{"compound": "rhombohedral Cd4S3Se", "space_group": "R3m", "system": "biaxially strained by +2% in the (0001) plane, cell otherwise fixed", "method": "PET-OMat-S+D3(BJ) (machine-learned potential)", "energy difference ΔE with respect to the unstrained lattice [meV per atom]": 8.025, "⟨σ∥⟩ (tension positive) [GPa]": 2.347}
{"compound": "monoclinic Ga6P5As", "space_group": "Cm", "method": "HSEsol", "calculated electronic band gap [eV]": 2.09}
{"compound": "monoclinic CoAuAg6In4", "space_group": "Cm", "method": "DFT-PBEsol", "density of electronic states g(E) within roughly 0.4 eV on either side of the Fermi level [states/eV per atom]": 0.515, "spin polarization near the Fermi level [%]": -35.12, "largest local spin magnetic moment μ_spin [μ_B]": 1.078}
{"compound": "antifluorite Mg2Sn", "space_group": "Fm-3m", "system": "pressurized to 1 GPa", "experiment": "Mg2Sn (antifluorite, Fm-3m) at ambient pressure: highest zone-centre phonon = 221 cm⁻¹ (ceramic, 300 K, Raman spectroscopy)", "method": "DFT (LDA)", "remark": "without LO-TO splitting", "maximum zone-center phonon frequency (no LO-TO splitting) [1/cm]": 228}
{"compound": "MgI2", "space_group": "R-3m", "method": "HSE06@PBE", "calculated Eg^dir [eV]": 4.624}
{"compound": "cubic Cs3Sb", "space_group": "Fm-3m", "system": "pressurized to 0.5 GPa", "method": "DFT-PBE", "electron effective mass m* [m_0]": 0.39}
{"compound": "graphite (C)", "space_group": "P6_3/mmc", "experiment": "volume = 8.82 Å³/atom (diffraction)", "method": "optB88-vdW", "V/N [Å3/atom]": 8.7}
{"compound": "trigonal Al3N2Sb", "space_group": "P3m1", "method": "PET-MAD-S 1.6 (machine-learned potential)", "V/N [Å3/atom]": 15.5}
{"compound": "cubic ScPt3B", "space_group": "Pm-3m", "method": "SCAN", "remark": "doubtful: the average over energy may be far from the value at the Fermi level itself, and can even change the other way", "density of electronic states g(E) within roughly 0.2 eV on either side of the Fermi level [states/eV per atom]": 0.561}
{"compound": "cubic RbO4Cl", "space_group": "F-43m", "method": "DFT (r2SCAN)", "calculated Eg^dir [eV]": 5.738}
{"compound": "InScF6", "space_group": "P-3m1", "method": "DFT-PBEsol", "remark": "doubtful", "harmonic average of the effective mass of holes over crystal directions [m_0]": 3.616}
{"compound": "orthorhombic In3GaPSb3", "space_group": "Pmm2", "method": "PET-MAD-S 1.6 (machine-learned potential)", "remark": "without LO-TO splitting", "maximum zone-center phonon frequency (no LO-TO splitting) [1/cm]": 288}